Calculated properties

Crystal	Space group	System	experiment	Functional	Remark	Phonon-limited basal-plane resistivity at 300 K [μΩ·cm]	ρ_ph(300 K) along c [μΩ·cm]	Electron-phonon coupling constant λ	Average distance an electron travels between collisions at 300 K [nm]
Ru3CuAl2	P3m1	-	-	DFT (r2SCAN)	-	48.00	89.02	0.972	2.130
V6Zn2C	I4/mmm	-	-	DFT-PBEsol	doubtful	77.81	73.26	0.285	3.264
Y2Pt3AuAl2	P3m1, no. 156	with the lattice vectors of Y2Pt3NiAl2	-	DFT (r2SCAN)	-	15.04	40.63	0.359	8.105
YScSb	P4/nmm, no. 129	-	-	DFT (r2SCAN)	-	35.60	162.5	0.277	4.649
WRh3	P6_3/mmc, no. 194	-	-	DFT (r2SCAN)	-	23.14	19.04	0.412	6.519
Sc2TiNbGe2	P-4m2, no. 115	-	-	DFT (r2SCAN)	-	55.11	85.66	0.304	3.661
LaNi2P2	I4/mmm	-	resistivity 152 μΩ cm (polycrystal, 300 K, four-probe ac)	DFT (r2SCAN)	-	39.11	24.67	0.451	5.630
Hf2SnSb3	P-4m2, no. 115	-	-	DFT (r2SCAN)	-	27.32	111.1	0.445	7.271
TiPdSi	P-6m2, no. 187	-	-	DFT (r2SCAN)	-	41.47	14.68	0.287	7.163
Ta5Nb2	R-3m, no. 166	-	-	DFT (r2SCAN)	-	19.51	20.39	1.071	2.839
Pt3Zn	I4/mmm, no. 139	-	-	DFT (r2SCAN)	-	39.84	45.20	0.720	3.071
TiIrSi	P-62m, no. 189	-	-	DFT-PBEsol	doubtful	244.9	94.41	0.707	1.334
LiNiP	P4/nmm	-	-	DFT-PBEsol	-	22.76	44.80	0.639	3.284
V2MoPd	P4/nmm, no. 129	-	-	DFT (r2SCAN)	-	18.14	37.95	0.436	6.808
TiHfCAs	P-6m2, no. 187	-	-	DFT (r2SCAN)	-	38.35	86.96	0.713	2.829
WRhPtNi	I-4m2, no. 119	-	-	DFT (r2SCAN)	-	13.89	11.28	0.283	8.732
NbIr3	P6_3/mmc, no. 194	-	-	DFT (r2SCAN)	-	9.903	7.088	0.229	17.69
Mg3Zr	P-6m2	-	-	DFT (r2SCAN)	-	19.79	34.91	0.516	7.078
Ta3W5	I-4m2, no. 119	-	-	DFT (r2SCAN)	-	4.397	5.468	0.189	21.83
IrO2	P42/mnm	+3% uniaxial strain along [001], other dimensions held	unstrained IrO2 (rutile, P42/mnm): resistivity 28 μΩ cm (single crystal, in the basal plane, 300 K, resistivity), resistivity 49 μΩ cm (single crystal, along c, 300 K, resistivity)	DFT (r2SCAN)	-	8.211	13.00	0.166	14.43
Ag3Al	R-3m, no. 166	-	Ag3Al (P4332): resistivity 36.4 μΩ cm (298 K, printed as conductivity), resistivity 36.4 μΩ cm (298 K)	DFT-PBEsol	-	5.285	4.742	0.257	23.74
Zr3NiCu2Al3	P-62m	-	-	DFT (r2SCAN)	-	122.5	28.70	0.277	4.851
Hf2BSe	R3m	on the lattice of Hf2CSe	-	DFT (r2SCAN)	-	22.63	68.93	0.385	5.741
SrCu2Si	P6_3/mmc, no. 194	with the lattice vectors of CaCu2Si	-	DFT (r2SCAN)	-	9.301	34.28	0.271	13.47